Computed values

Pt6AlIn (space group I4/mmm)
functional: PET-MAD-S 1.6 (machine-learned potential)
mean atomic volume: 15.5 Å³/atom

Mo2 N2 Si1 Ti1 (space group P4mm, tetragonal)
functional: r2SCAN+rVV10
DOS near EF (about ±0.2 eV): 0.839 states/eV per atom

TiSiO₄ (titanium orthosilicate) (space group P2₁, monoclinic)
functional: rigid-ion Morse (force field)
modulus of rigidity (Hill average): 27.00 GPa
aggregate Young's modulus Y (VRH): 34.31 GPa
isotropic Poisson ratio (VRH): -0.365
polycrystalline longitudinal elastic wave velocity vl: 4.496 km s⁻¹
transverse acoustic velocity vT in polycrystalline form: 3.579 km s⁻¹
Debye temperature ΘD from the average sound velocity: 428.8 K

Ru5Pt2Ni (space group R-3m)
functional: MACE-MPA-0 (machine-learned potential)
lowest ω_opt(Γ) (< 0 if imaginary): -32.45 cm⁻¹

C₁₂H₆N₂O₂S (space group P2₁/c, monoclinic), at 6 GPa
functional: rVV10
remark: doubtful: the cell isn't fully relaxed
mean atomic volume: 8.8 Å³/atom
experimental value: C12H6N2O2S (P21/c) at ambient pressure: volume 10.99 Å³/atom (120 K, diffraction)

silver bismuth oxide Ag₃BiO₄ (space group P-43m, cubic)
functional: r2SCAN+D3(BJ)
DOS near EF (about ±0.2 eV): 0.433 states/eV per atom

Cd1 Hg1 Mg1 S4 Zn1 (space group Pmm2, orthorhombic)
functional: PET-OMAD-S (machine-learned potential)
compression modulus: 62 GPa

cesium potassium rhodium oxide CsK₂RhO₂ (space group I4/mmm, tetragonal), +3% biaxial strain in the (001) plane
functional: DFT (PBEsol)
net magnetic moment μ: 0.33 μB per atom

hexagonal bromide of Millon's base
functional: DFT (r2SCAN)
theoretical minimum direct band gap: 1.552 eV

lanthanum uranium oxide La₆UO₁₂ (space group R-3, rhombohedral)
functional: HISS
theoretical minimum direct band gap: 4.586 eV
harmonic mean of the directional hole effective masses: 3.622 m₀

Ca2 F2 Se1 (space group P-3m1, trigonal), on the lattice of Ca2SF2
functional: DFT (r2SCAN)
electron effective mass: 0.64 m₀

niobium carbide Nb₄C₅ (space group I4/m, tetragonal), on the lattice of Nb4N5
functional: r2SCAN-L
DOS near EF (about ±0.2 eV): 0.404 states/eV per atom